Computed values

* SnGaAu (#216): MS-B86bl volume 21.9 Å³ per atom
* ZrCuSiAs-type ZnLaAsO (#129): HSE computed smallest direct gap 1.353 eV; vs experiment: band gap 1.5 eV (tetragonal ZrCuSiAs-type, quoted from earlier work)
* SnMnCd (#129): rVV10 (remark: not the ground state) volume 21.4 Å³ per atom
* Te2Se (#160): evGW@r2SCAN computed band gap 0.74 eV
* ZnPd6Hf (#123): PET-OMat-S (machine-learned potential) shear modulus (Hill average) 54.82 GPa, Young's modulus (Hill average) 147.2 GPa, elastic constant C11 201.6 GPa, elastic constant C12 129.5 GPa, elastic constant C13 137.5 GPa, elastic constant C33 185.2 GPa
* InAuSb (#129): r²SCAN phonon-limited resistivity at 300 K 17.8 μΩ cm
* CoNi3Cu8 (P-3m1): GGA-PBEsol bulk modulus 188 GPa
* Al2NiRh (#51): SevenNet-l3i5 (machine-learned potential) elastic Debye temperature 348.8 K
* CdAu2SiSe3Te (#8): GGA-PBEsol (remark: without LO-TO splitting) highest zone-center phonon 387 cm⁻¹
* ordered Sn0.2Ge0.4Si0.4 (#160): GFN1-xTB (tight binding) volume 24.9 Å³ per atom
* Ca4NSbTe (#63): GGA-PBEsol formation energy -1.29 eV per atom
* InPdCuLa (#160): GGA-PBEsol density of states within about 0.2 eV of the Fermi level 0.729 states/eV per atom, mean Fermi velocity 4.380 10⁵ m/s, shear modulus (Hill average) 28.87 GPa, Young's modulus (Hill average) 76.49 GPa, elastic constant C11 133.1 GPa, elastic constant C12 73.69 GPa
* Ir3NiSc4 (#139): PET-OMat-S (machine-learned potential) lowest optical phonon at the zone centre (negative if imaginary) 104.0 cm⁻¹
* Ag8TiZrSc2 (#139): PET-OMat-S (machine-learned potential) formation energy -0.16 eV per atom
* famatinite Cu3SbS4, uniaxial ε_[100] = +2%, ε⊥ = 0: HSE (remark: doubtful) computed smallest direct gap 0.786 eV; vs experiment: unstrained Cu3SbS4 (famatinite, I-42m): band gap 0.74 eV (298 K)
* PdBaTe2O6 (#15): r²SCAN (remark: doubtful) electron effective mass 3.82 electron masses
* Cd2PbTe3 (#9): PET-OMat-S (machine-learned potential) (remark: doubtful: it relaxed to a cell whose proportions differ from the given one's by over 8%) shear modulus (Hill average) 5.13 GPa, Young's modulus (Hill average) 14.49 GPa, Poisson's ratio (Hill average) 0.413, longitudinal speed of sound in a polycrystal 2.486 km/s, transverse speed of sound in a polycrystal 0.955 km/s, elastic Debye temperature 94.18 K
* SeO2 (#135): HSE06+D3(BJ) (remark: without LO-TO splitting) highest zone-center phonon 973 cm⁻¹
* Au2In2SnSb (R3m): r²SCAN resistivity times mean free path, ρλ (along c) 16.28 10⁻¹⁶ Ω m²
* Cu2AgSr (#166): GGA-PBEsol bulk modulus 56 GPa
* TaVGe (Fmmm), on the lattice of TaNbGe: GGA-PBEsol computed band gap 0.00 eV
* AlSiTe (#166): rVV10 bulk modulus 35 GPa
* Cu3AsSe4 (#121), -0.8% uniaxial deformation along [001]: r²SCAN volume 21.4 Å³ per atom
* HfNa2O3 (#15): r2SCAN+D3(BJ) electron effective mass 0.51 electron masses
* Rh2CuZn3 (Cmmm), on the lattice of Rh2AgZn3: r²SCAN mean distance to the nearest neighbour 2.587 Å, mean distance from the Cu site to its 14 nearest neighbours 2.792 Å
* Nb2LuLaO8 (#82): r2SCAN+D3(BJ)-ATM computed band gap 4.39 eV
* Mg2SiSeS3 (#1): PET-OMAD-S (machine-learned potential) bulk modulus 36 GPa
* AlGa2Cu2 (#164): HSE density of states within about 0.2 eV of the Fermi level 0.307 states/eV per atom
* Ga4P2AsSb (P3m1): r²SCAN lowest optical phonon at the zone centre (negative if imaginary) 44.43 cm⁻¹, mean lattice thermal conductivity at 300 K 25.55 W/(m K), lattice thermal conductivity across the c axis at 300 K 29.05 W/(m K), mean lattice thermal conductivity at 300 K with a single isotope of each element 26.28 W/(m K)
* RbOsF6 (R-3), on the lattice of KOsF6: r²SCAN (remark: without LO-TO splitting) highest zone-center phonon 684 cm⁻¹
* LiAu (#198), keeping the AuZn lattice: HSE12 computed band gap 0.00 eV
* Rh3Pt (#65): PET-MAD-S 1.6 (machine-learned potential) volume 14.2 Å³ per atom